| crystal | symmetry | system | theory | remark | result | experimental value |
|---|---|---|---|---|---|---|
| AlHg2AuS4 | I-42m | - | GGA-PBEsol | - | E_f -0.38 eV/atom | - |
| PtFe3 | Cmmm | using the Fe3Ni cell parameters | GGA-PBEsol | - | magnetic moment per atom 1.65 Bohr magnetons per atom | unstrained Fe0.75Pt0.25 (Pm-3m): saturation moment per atom 2.15 μB |
| Al4FeCo2 | I4mm | - | r²SCAN | - | magnetic moment per atom 0.50 Bohr magnetons per atom | - |
| Ge3S4Te2 | P3m1 | -0.5% (0001) biaxial strain | r2SCAN+rVV10 | - | N(E) within ~0.2 eV of EF 0.444 states/eV per atom | - |
| Cu7Nb | Fm-3m | - | HISS | doubtful | volume 13.2 Å^3/atom | - |
| AlAg2 | Cmcm | - | LDA | - | N(E) within ~0.2 eV of EF 0.272 states/eV per atom | - |
| C2H2N2S | Pnma | at 4 GPa | HSE06+D3(BJ) | - | lowest zone-center optical phonon frequency (negative if imaginary) 31.13 cm^-1 | - |
| Hf4Fe2IrRh | P4/mmm | - | N12 | - | N(E) within ~0.2 eV of EF 0.628 states/eV per atom; spin polarization around the Fermi energy 34.18 %; largest on-site spin moment 1.123 μ_B | - |